Calculated properties

## Mg6Zr2C(0001) (R-3m)
the study of adsorption in BEEF-vdW (on RPBE's structures) results
σ_BEEF-vdW(ΔE_ads(H)): 0.18 eV
σ_BEEF-vdW(ΔE_ads(N)): 0.70 eV
BEEF-vdW ensemble standard deviation of E_ads(H) − E_ads(N): 0.54 eV

## CuSi2O5 (P2/m)
r2SCAN+U+rVV10 results
remark: the magnetic order is undecided
largest atomic magnetic moment: 0.75 μ_B
net magnetization: 0.13 T
E(lowest non-FM order) − E(FM): 0.0 meV per magnetic atom

## Rh2O3(II)-type Cr2O3
DFT-r2SCAN results
formation energy per atom: -2.38 eV atom⁻¹
expt.: Cr2O3 (trigonal, R-3c): formation enthalpy = -1141 kJ/mol, or -2.365 eV/atom

## Hf2CN(10-14) (R-3m), sites: 1
RPA, on RPBE's structures results
ΔE_H* (RPA): 0.19 eV

## Mn4AlBi4 (I4/m)
DFT-r2SCAN results
weighted surface energy of the Wulff shape: 0.38 J/m²
Wulff area ratio A_{hkl}/A_total for the dominant form: 76 %
particle flatness (Wulff model): 1
elongation of the equilibrium crystal habit: 2.37
ECS sphericity: 0.80
energy of formation for a particle 5 nanometres in size: 0.075 eV atom⁻¹

## BiGaO3 (Pcca), (010) surface, slab: large
the study of adsorption in HSE06 (starting from r2SCAN's structures) results
adsorption energy E_ads of OH calculated with the HSE06 hybrid functional: 2.33 eV

## Ni2Pt (Amm2)
DFT-r2SCAN results
formation energy per atom: 0.00 eV atom⁻¹

## In7GeCAs7S32(-111) (P1)
r2SCAN+rVV10 results
surface energy per unit area: 0.46 J/m²

## Hf29TiO32N18 (Cm)
DFT-r2SCAN results
remark: the magnetic order is undecided
largest atomic magnetic moment: 1.19 μ_B

## SrMgCl4 (I41/a)
r2SCAN+rVV10 results
mass density: 2.74 g cm⁻³
decomposition energy (negative if stable): 32 meV per atom
E_coh: 4.05 eV atom⁻¹

## ZnSc2GeS6 (P21/c)
DFT-r2SCAN results
mass density: 3.03 g cm⁻³
decomposition energy (negative if stable): 38 meV per atom
E_coh: 4.49 eV atom⁻¹

## PbMn3(PO4)3 (Imma)
r2SCAN+U results
formation energy per atom: -2.36 eV atom⁻¹

## K8FeW3O16 (P2/m)
r2SCAN+U results
mass density: 3.91 g cm⁻³
decomposition energy (negative if stable): 25 meV per atom

## Ti3NbC4(100) (Pm-3m)
RPBE results
DFT (RPBE) adsorption energy for H*: -0.27 eV

## TiSnO4 (Pbcn)
DFT-r2SCAN results
mass density: 5.76 g cm⁻³
decomposition energy (negative if stable): 39 meV per atom
E_coh: 5.78 eV atom⁻¹

## Al3AsS3 (Pmn21)
r2SCAN+rVV10 results
formation energy per atom: -1.03 eV atom⁻¹

## LuY2AlO6 (P21/c)
DFT-r2SCAN results
formation energy per atom: -3.67 eV atom⁻¹

## YSn2Ge (Cmcm)
DFT-r2SCAN results
volume: 24.6 A^3/atom

## LiPbZnTaO6 (R3)
r2SCAN+rVV10 results
mass density: 8.13 g cm⁻³
decomposition energy (negative if stable): 43 meV per atom
E_coh: 5.24 eV atom⁻¹

## Ta2Te2O11 (Imm2)
DFT-r2SCAN results
formation energy per atom: -1.85 eV atom⁻¹

## Cs2AgNbS4 (Fddd)
r2SCAN+rVV10 results
magnetic moment per atom: 0.00 Bohr magnetons per atom

## CaO (P63/mmc)
DFT-r2SCAN results
mass density: 3.38 g cm⁻³
E_coh: 5.63 eV atom⁻¹
expt.: CaO (Fm-3m): cohesive energy = 5.47 eV per atom (with the zero-point motion left in, extrapolated to 0 K, from enthalpies of formation and atomisation); CaO (cubic, Fm-3m): density = 3.34 g/cm³ (298 K)

## HfTi3S6 (R-3)
r2SCAN+rVV10 results
volume: 18.2 A^3/atom

## Ga2W6N9 (P-62m)
DFT-r2SCAN results
bulk elastic modulus: 175 GPa

## Ba3Hf2O6(O2) (C2/m)
DFT-r2SCAN results
hole self-trapping energy: 1.09 eV
hole polaron level depth (ε_pol − E_VBM): 2.55 eV

## Na2GaAlO4 (I-4)
DFT-r2SCAN results
shear elastic modulus: 37 GPa
Young's modulus E: 96 GPa

## Rb8Al8O15(O2) (P1)
DFT-r2SCAN results
magnetic moment per atom: 0.00 Bohr magnetons per atom

## Sc9Al (Amm2)
DFT-r2SCAN results
remark: the magnetic order is undecided
magnetic moment per atom: 0.50 Bohr magnetons per atom

## K2SnCl4·H2O (Pnma)
r2SCAN+rVV10 results
magnetic moment per atom: 0.00 Bohr magnetons per atom

## CsIr2Si2 (I4/mmm)
DFT-r2SCAN results
mass density: 7.85 g cm⁻³
decomposition energy (negative if stable): 81 meV per atom
E_coh: 5.34 eV atom⁻¹
DOS at the Fermi level: 0.49 per eV per atom

## AgMn14S14I (I-4)
DFT-HSE06 results
mass density: 3.51 g cm⁻³

## PbBe4TiO7 (F-43m), neutral missing O atom (VO)
DFT-r2SCAN results
change in total supercell magnetisation on introducing a vacancy: 0.00 μ_B